{"formula": "δ-SnAu", "sg": "P6₃/mmc", "experimental value": "volume = 22.35 Å³/atom (diffraction)", "xc": "SevenNet-l3i5 (machine-learned potential)", "average volume per atom [Å³ per atom]": 23.9}
{"formula": "PbSiO₃", "sg": "Pm-3m", "experimental value": "PbSiO3 (P2/c): volume = 14.93 Å³/atom (diffraction)", "xc": "HSE06 hybrid DFT", "average volume per atom [Å³ per atom]": 10.1}
{"formula": "tolovkite (IrSbS)", "sg": "P2₁3", "experimental value": "IrSbS (Pca21): volume = 18.23 Å³/atom (diffraction)", "xc": "r2SCAN meta-GGA", "average volume per atom [Å³ per atom]": 18.7}
{"formula": "TiNbMoCo", "sg": "Imm2", "xc": "DFT (PBEsol)", "average volume per atom [Å³ per atom]": 14.7}
{"formula": "Pd₅Se₄", "sg": "P2₁/c", "xc": "DFT (PBEsol)", "average volume per atom [Å³ per atom]": 18.2}
{"formula": "ZnAuNi₂", "sg": "Pmmn", "xc": "PET-OMat-S (machine-learned potential)", "average volume per atom [Å³ per atom]": 13.2}
{"formula": "AuMgCa₂", "sg": "P4/mmm", "xc": "r²SCAN+SOC", "average volume per atom [Å³ per atom]": 27.1}
{"formula": "IrRuLaAsP", "sg": "C222₁", "xc": "r²SCAN+SOC", "average volume per atom [Å³ per atom]": 18.7}
{"formula": "Sc₄MgC₂S", "sg": "P-6m2", "xc": "PET-OMat-S (machine-learned potential)", "average volume per atom [Å³ per atom]": 17.6}
{"formula": "L12 Ni₃Cr", "sg": "Pm-3m", "xc": "DFT (PBEsol)", "average volume per atom [Å³ per atom]": 10.7}
{"formula": "Sc3RuPd2", "sg": "P4/mmm", "xc": "DFT (PBEsol)", "average volume per atom [Å³ per atom]": 16.9}
{"formula": "Al₂NP", "sg": "Cm", "xc": "DFT (PBEsol)", "average volume per atom [Å³ per atom]": 14.7}
{"formula": "SnCdAs₂", "sg": "Fdd2", "xc": "DFT (PBEsol)", "average volume per atom [Å³ per atom]": 27.9}
{"formula": "CrTi₂", "sg": "I4/mmm", "xc": "DFT (PBEsol)", "average volume per atom [Å³ per atom]": 14.6}
{"formula": "V4Fe5Ga", "sg": "P4/mmm", "xc": "PET-OMat-S (machine-learned potential)", "average volume per atom [Å³ per atom]": 11.9}
{"formula": "PtFeTa₄", "sg": "P4/mcc", "xc": "r2SCAN meta-GGA", "average volume per atom [Å³ per atom]": 16.5}